DFT results

[PBE] RuAl2 (I4/mmm, #139), (100) surface, 6.2 Å thick: theoretical energy band gap = 0.00 eV; vs measured: bulk RuAl2 (Fddd): band gap = 0.3 eV (polycrystal, 95% dense, Arrhenius fit of resistivity above 500 K)
[PBE] InGaNAs (R3m, #160), (11-20) surface, 7.4 Å thick: theoretical energy band gap = 0.21 eV
[PBE+D3(BJ)] InGaO3 (R-3, #148), (0001) surface, 9.4 Å thick: theoretical energy band gap = 1.73 eV; vs measured: bulk InGaO3 (β-Ga2O3 type, C2/m): band gap = 3.3 eV (approximate)
[PBE+D3(BJ)] In2GaSe3 (Cm, #8): theoretical energy band gap = 0.41 eV
[rev-vdW-DF2] Sn5Sb (Cm, #8), (010) surface, 6.0 Å thick: theoretical energy band gap = 0.00 eV
[PBE] brookite TiO2, (010) surface, 9.3 Å thick: theoretical energy band gap = 2.68 eV; vs measured: bulk TiO2 (brookite, Pbca): band gap = 3.2 eV (approximate)
[rev-vdW-DF2] SnPtS2Se2 (P2/m), sheet, 3 layers: theoretical energy band gap = 0.87 eV
[HSE06@PBE] alpha-cristobalite SiO2 (P41212, #92), (001) surface, 5.2 Å thick: theoretical energy band gap = 5.22 eV; vs measured: bulk SiO2 (α-quartz, P3121): band gap = 8.9 eV
[PBE] rhombohedral MoSe2, sheet, 1 monolayer: theoretical energy band gap = 1.36 eV; vs measured: MoSe2 (3-layer polytype, R3m): optical gap = 1.51 eV (nanostructure, 2 layers, photoluminescence)
[PBEsol+D3(BJ)] Rb4GeS4 (P-43m): theoretical energy band gap = 2.20 eV
[PW91] InTe (C2/m, #12), (110) surface, 8.3 Å thick: theoretical energy band gap = 0.40 eV; vs measured: bulk InTe (tetragonal TlSe-type, I4/mcm): band gap = 0.4 eV (77 K, scanning tunnelling spectroscopy)
[HSE06@PBE] WMoO6 (Pm): theoretical energy band gap = 2.96 eV
[WC] ordered MoSe0.5STe0.5, sheet: theoretical energy band gap = 1.40 eV
[PBEsol] BaCO3 (C2/m), (100) surface, 13.5 Å film: theoretical energy band gap = 3.95 eV
[PBE] rock-salt CaO: theoretical energy band gap = 3.66 eV; vs measured: band gap = 7.0 eV
[HSE06@PBE] InGa2Al3As4P2 (P1, #1): theoretical energy band gap = 1.94 eV
[r2SCAN] CaAgAs (P63/mmc, #194), (11-20) surface, 4.4 Å thick: theoretical energy band gap = 0.73 eV
[LDA] AgPb4O4Cl (P4/n, #85), sheet, 1 monolayer: theoretical energy band gap = 2.56 eV
[PBE0@PBE] Mg2SnO4 (Pbam, #55), (010) surface, 9.8 Å thick: theoretical energy band gap = 5.45 eV
[LDA] ordered In0.5Ga0.5Se (P63mc, #186), sheet, 1 monolayer: theoretical energy band gap = 1.45 eV
[PBEsol] CuPt-ordered InP0.5As0.5, (11-20) surface, 8.5 Å thick: theoretical energy band gap = 1.06 eV
[r2SCAN] Y2Mn2AlSb (Amm2), (010) surface, 7.9 Å film: theoretical energy band gap = 0.00 eV
[PBE] La4HfZr2O12 (R-3): theoretical energy band gap = 4.07 eV
[WC] CoZn (P63/mmc, #194), (10-10) surface, 4.5 Å thick: theoretical energy band gap = 0.00 eV
[PBE] K3GaP2 (C2/c): theoretical energy band gap = 1.27 eV
[r²SCAN+rVV10] InGa2Se2S (Cm, #8): theoretical energy band gap = 1.21 eV
[optB88-vdW] hcp Ru: theoretical energy band gap = 0.00 eV; vs measured: band gap = 0 eV (a metal, no gap)
[GLLB-SC] wurtzite GaP (P63mc, #186): theoretical energy band gap = 2.14 eV; vs measured: GaP (P63mc): band gap = 2.19 eV (nanostructure, film, 10 K, photoluminescence excitation)
[r2SCAN] ordered Al0.5Ga0.5N (P-4m2, #115), (100) surface, 4.7 Å thick: theoretical energy band gap = 1.75 eV
[revPBE] V2CrTa3C6 (P-6): theoretical energy band gap = 0.00 eV
[HSE06@PBE] delta-GaSe (P63mc, #186), sheet, 3-layer: theoretical energy band gap = 1.96 eV; vs measured: GaSe (P63mc): band gap = 2.3 eV (film, 3 layers, 77 K, scanning tunnelling spectroscopy)
[HSE06@PBE] K2NiF4-type Ba2SnO4: theoretical energy band gap = 4.33 eV